SrAgSeF (space group P4/nmm), (100) surface, 10.5 Å film; PBE; E_surf 0.6 J/m2
SrRuO3 (space group I4/mcm); r2SCAN; density of states within about 0.4 eV of the Fermi energy 0.283 states/eV per atom; spin polarisation in the vicinity of the Fermi level -73.49 %; maximum spin magnetic moment on a single atom 1.419 μ_B; vs observed: SrRuO3 (Pnma): ordered moment = 1.4 μB (for Ru, neutron powder diffraction)
rock-salt ZrN (space group Fm-3m), (001) surface, 13.8 Å film; revPBE; density of states within about 0.2 eV of the Fermi energy 0.293 states/eV per atom
Hf2TiSnO8 (space group No. 71); r2SCAN (remark: doubtful: it includes the strain energy of another functional's geometry); enthalpy of formation -3.2 eV/atom
3R-CaSi2 (space group R-3m), (11-20) surface, 5.7 Å film; r2SCAN; density of states within about 0.2 eV of the Fermi energy 0.395 states/eV per atom
Zr2WMoAl12 (space group No. 47); MACE-MPA-0 (machine-learned potential); enthalpy of formation -0.3 eV/atom
Zr2Rh (space group No. 140), neutral zirconium-on-rhodium antisite (Zr_Rh), 24-atom cell; r2SCAN; density of states within about 0.4 eV of the Fermi energy 1.173 states/eV per atom
CdZnS2 (space group R3m), (11-20) surface, 9.9 Å film; PBE; calculated direct gap Eg,dir 1.904 eV
HfZrAu4 (space group No. 12), (100) facet, 4.4 Å film; PBEsol; work function φ 5.1 eV
orthorhombic molybdenum digermanide, (010) facet, 7.0 Å film; PET-OMAD-S (machine-learned potential); E_surf 2.0 J/m2
alpha-quartz germanium dioxide (space group No. 152), (0001) facet, 5.7 Å film; PBEsol; valence band maximum below the vacuum level 8.1 eV
ReTe2 (rhenium ditelluride) (space group No. 205), (110) facet, 9.2 Å film; PBE; density of states within about 0.2 eV of the Fermi energy 0.691 states/eV per atom
BN (boron nitride) (space group No. 187), atomically thin sheet, 2 layers; rVV10; mean nearest-neighbor separation 1.454 Å; distance between the outermost atomic planes 3.353 Å; average spacing between neighboring layers 3.353 Å
HfO2 (hafnium oxide) (space group No. 137), (100) facet, 9.0 Å film; PBEsol; conduction band minimum below the vacuum level 1.9 eV; vs observed: HfO2 (phase not stated): electron affinity = 2.5 eV
K5Cl4Br (space group No. 166), strontium atom occupying a potassium lattice site (Sr_K) (site 2 of 3), 6.67% Sr; PBE; cell length a 4.605 Å; unit cell dimension c 56.13 Å; mean distance between the dopant and its 6 nearest neighbours 2.974 Å; ΔV/V (per-atom volumes) 2.583 %
CaRh2O4 (space group Fd-3m), F substituting for O, 6.25% F; PW91; calculated gap between the highest occupied and lowest unoccupied levels 0.042 eV